Computed values

| crystal | space group | system | functional | cell volume per atom [Å³/atom] | measured |
|---|---|---|---|---|---|
| cubic BAs | - | - | PET-OMAD-S (machine-learned potential) | 13.6 | volume 13.63 Å³/atom (diffraction) |
| ordered Sr0.5Ca0.5BiO3 | R3, no. 146 | -2.25% biaxial strain in the (10-10) plane | r²SCAN | 14.9 | - |
| MgS2 | Pa-3, no. 205 | -1% biaxial strain in the (001) plane | PET-OMAD-S (machine-learned potential) | 18.3 | - |
| InAlAsSb | Pmm2 | - | PET-MAD-S 1.6 (machine-learned potential) | 28.6 | - |
| ScZrZn2 | Fm-3m, no. 225 | - | GGA-PBEsol | 17.9 | - |
| Hf3W2 | R-3m, no. 166 | - | GGA-PBEsol | 18.8 | - |
| Li4OCl2 | I4/mmm, no. 139 | - | SevenNet-0 (machine-learned potential) | 13.6 | - |
| ordered Cd0.25Zn0.25Hg0.5S0.25Te0.75 | Amm2, no. 38 | - | HISS | 30.6 | - |
| CaIn2PbBr6 | R3, no. 146 | +3% uniaxial strain along [0001] | r2SCAN+SOC | 37.3 | - |
| NiSn4 | Fmmm | - | SOGGA11 | 24.6 | - |
| VFeSb | F-43m, no. 216 | - | GGA-PBEsol | 15.6 | - |
| Bi2Te5 | C2/m, no. 12 | - | rVV10 | 37.7 | - |